Computed values

crystal & space group & system & method & remark & result & experiment \\
\hline
Nb$_{2}$Mo$_{2}$GeSi$_{7}$ & P4mm, No. 99 & - & rev-vdW-DF2 & - & average volume per atom 14 Å^3/atom & - \\
MgSnAs$_{2}$ & P3m1, No. 156 & - & GGA-PBE & doubtful & second-order elastic constant C$_{44}$ 13.37 GPa; Poisson's ratio (Voigt–Reuss–Hill average) 0.331; speed of sound (longitudinal, polycrystalline) 3.918 km/s; polycrystalline transverse sound velocity 1.969 km/s; θ$_{D}$ from elastic constants 214.8 K & - \\
Al$_{2}$O$_{3}$ & R3m, No. 160 & -0.75% uniaxial strain along [11-20] & GGA-PBE & - & theoretical direct band gap 4.038 eV & unstrained Al2O3 (α (sapphire), R-3c): band gap 8.8 eV \\
Au3Cd2 & P-3m1 & - & r²SCAN & doubtful: it includes the strain energy of another functional's geometry & formation energy per atom -0.1 eV/atom & - \\
MoSeTe & R3m, No. 160 & -1.2% biaxial strain in the (0001) plane & HSE06@PBE & - & theoretical direct band gap 1.887 eV & - \\
YAlGa$_{6}$N$_{8}$ & C2/m, No. 12 & - & SevenNet-0 (machine-learned potential) & - & lowest ω$_{opt}$(Γ) (< 0 if imaginary) -224.2 cm⁻¹ & - \\
Sr$_{2}$LaNbO$_{6}$ & Pmm2, No. 25 & -1.5% biaxial strain in the (001) plane & GGA-PBEsol & - & strain energy 2.723 meV atom⁻¹; mean in-plane stress (negative in compression) -1.732 GPa & - \\
VPtSe2Te2 & P2/m & on the lattice of WPtSe2Te2 & r2SCAN+rVV10 & - & DOS near E$_{F}$ (about ±0.2 eV) 0.437 states/eV per atom; DOS spin polarization near E$_{F}$ 32.59 %; maximum atom-resolved spin moment 1.772 μB & - \\
AlCo$_{6}$Ge$_{3}$Si$_{3}$ & P$\bar{6}$m2, No. 187 & at 3 GPa & GGA-PBE & - & theoretical bandgap energy 0.0 eV & - \\
Ag$_{3}$Zn$_{3}$Sn$_{2}$ & Pm, No. 6 & +1% biaxial strain in the (010) plane, other dimensions held & r²SCAN & - & theoretical bandgap energy 0.0 eV & - \\
ordered GaP$_{0.5}$As$_{0.5}$ & P$\bar{4}$m2, No. 115 & - & LDA & - & isotropic shear modulus μ (Hill approximation) 50.85 GPa; modulus of elasticity (Hill average) 126.3 GPa; second-order elastic constant C$_{11}$ 158.8 GPa; second-order elastic constant C$_{12}$ 28.60 GPa; second-order elastic constant C$_{13}$ 57.75 GPa & - \\
beta-SrSi$_{2}$ & - & -1.5% biaxial strain in the (110) plane & GGA-PBE & - & DOS near E$_{F}$ (about ±0.2 eV) 0.302 states/eV per atom; strain energy 4.623 meV atom⁻¹; mean in-plane stress (negative in compression) -2.200 GPa & - \\
CdPb & P$\bar{6}$m2, No. 187 & - & GGA-PBEsol & - & cell length a 3.380 angstrom; length of lattice vector c 5.276 angstrom; mass density 10.17 g/cc; mean NN distance 3.281 angstrom & - \\
ZrCl$_{4}$ & P2/c, No. 13 & -1.2% uniaxial strain along [100] & LDA & - & average volume per atom 25 Å^3/atom & unstrained ZrCl4 (P2/c): volume 27.82 Å³/atom (diffraction) \\
ilmenite CdTiO$_{3}$ & R$\bar{3}$, No. 148 & -2% biaxial strain in the (0001) plane & GGA-PBEsol & - & average volume per atom 12 Å^3/atom & unstrained CdTiO3 (R-3): volume 11.85 Å³/atom (diffraction) \\
CuMg4As3 & P-6m2 & at 6 GPa & r²SCAN & - & DOS near E$_{F}$ (about ±0.2 eV) 0.227 states/eV per atom & - \\
SbAlPAs & Pmm2, No. 25 & - & GGA-PBEsol & - & mass density 4.973 g/cc; mean NN distance 2.550 angstrom; cell length a 3.912 angstrom; b 5.270 angstrom; length of lattice vector c 4.125 angstrom; mean distance d$_{avg}$ of the 4 nearest atoms from the Sb site 2.662 angstrom & - \\
Hf$_{2}$P & P$\bar{6}$2m, No. 189 & +1.5% biaxial strain in the (0001) plane & GGA-PBEsol & - & average volume per atom 18 Å^3/atom & - \\
TaSi$_{2}$C$_{3}$ & Imm2, No. 44 & - & rev-vdW-DF2 & - & longest center-to-vertex distance in the C coordination polyhedron 1.811 angstrom & - \\
PbCdSSe & R3m, No. 160 & - & GGA-PBE & - & formation energy per atom -0.5 eV/atom & - \\
CoIrSi4 & P4/mmm & on the lattice of CoNiSi4 & GGA-PBE & - & DOS near E$_{F}$ (about ±0.2 eV) 0.310 states/eV per atom & - \\
R8 Si & R$\bar{3}$, No. 148 & -0.5% biaxial strain in the (0001) plane & SCC-DFTB (tight binding) & - & lowest ω$_{opt}$(Γ) (< 0 if imaginary) 131.7 cm⁻¹ & - \\
Pb$_{3}$HfZrTiO$_{9}$ & P3m1, No. 156 & -1% biaxial strain in the (0001) plane & GGA-PBEsol & - & average volume per atom 13 Å^3/atom & - \\
Mg$_{5}$Cd$_{2}$O$_{7}$ & I4/mmm, No. 139 & - & SevenNet-0 (machine-learned potential) & - & average volume per atom 11 Å^3/atom & - \\
Cu$_{2}$InSb & Pmma, No. 51 & - & LDA & - & formation energy per atom 0.1 eV/atom & - \\
NiTi$_{2}$S$_{2}$Se$_{2}$ & Cm, No. 8 & - & GFN1-xTB (tight binding) & doubtful: it relaxed to a cell whose proportions differ from the given one's by over 8% & DOS near E$_{F}$ (about ±0.2 eV) 1.766 states/eV per atom; isotropic shear modulus μ (Hill approximation) 24.01 GPa; modulus of elasticity (Hill average) 63.74 GPa & - \\
LiFeS2 & P-3m1 & +5.4% shear strain between [0001] and [1-100] & GGA-PBE & - & DOS near E$_{F}$ (about ±0.2 eV) 0.834 states/eV per atom; Fermi-surface average of v$_{F}$ 1.319 10⁵ m/s; DOS spin polarization near E$_{F}$ -93.02 %; maximum atom-resolved spin moment 0.882 μB & - \\
HgSb & Pbca & - & LDA & - & average volume per atom 28 Å^3/atom & - \\
ZrNb$_{3}$C$_{4}$ & R$\bar{3}$m, No. 166 & -3% biaxial strain in the (0001) plane & GGA-PBE & - & lattice strain perpendicular to the (0001) planes 2.053 % & - \\
ordered Sn$_{0.25}$Si$_{0.75}$C & P$\bar{4}$3m, No. 215 & +1% biaxial strain in the (111) plane, other dimensions held & GGA-PBEsol & - & directional harmonic mean hole mass ⟨1/m$_{h}$*⟩⁻¹ 0.602 m₀; strain energy 3.591 meV atom⁻¹; mean in-plane stress (negative in compression) 4.970 GPa & - \\
Ba$_{2}$TiSnO$_{6}$ & P4/mmm, No. 123 & +2% uniaxial strain along [001], other dimensions held & r²SCAN & - & theoretical direct band gap 3.166 eV & - \\
La$_{5}$Ni$_{6}$Cd$_{11}$ & Cmmm, No. 65 & - & GGA-PBE & - & maximum atom-resolved spin moment 0.000 μB & - \\